DFT results

When Mo2W3Ta3 (Immm) is calculated with PET-OMat-S (machine-learned potential), the compression modulus is 243 GPa.
When PtN2O2 (R-3m) is calculated with revTPSS, the strong optical absorption onset E_onset at 10 μm⁻¹ is 2.436 eV, the power reflection coefficient at 589 nm is 22.16 %, the refractive index n (λ = 589 nm) is 2.779, the absorption index k at 589 nm is 0.001, the refractive index n (λ = 193 nm) is 1.773 and the absorption index k at 193 nm is 1.133.
When Pb4N2HBr (R-3m) is calculated with HSE06 (remark: doubtful: it includes the strain energy of another functional's geometry), the E_form is 0.36 eV/atom.
In experiments on VSi2 (P6422), the volume is 12.82 Å³/atom (diffraction). When vanadium disilicide (I4/mmm) is calculated with r²SCAN+D3(BJ), the mean atomic volume is 12.3 A^3/atom.
We ran PBEsol on Ga2Os (Fddd) and found that its compression modulus is 204 GPa.
When Mn3MgSeTe3 (Amm2) is calculated with GAM (remark: not the ground state), the electron effective mass is 0.11 m₀.
When Ga2In (I4/mmm) (+1% equibiaxial strain in (001)) is calculated with HSE06, the calculated band gap is 0.00 eV.
We ran PET-OMat-S (machine-learned potential) on GaNi8Gd2Ge (Immm) and found that its mean atomic volume is 14.2 A^3/atom.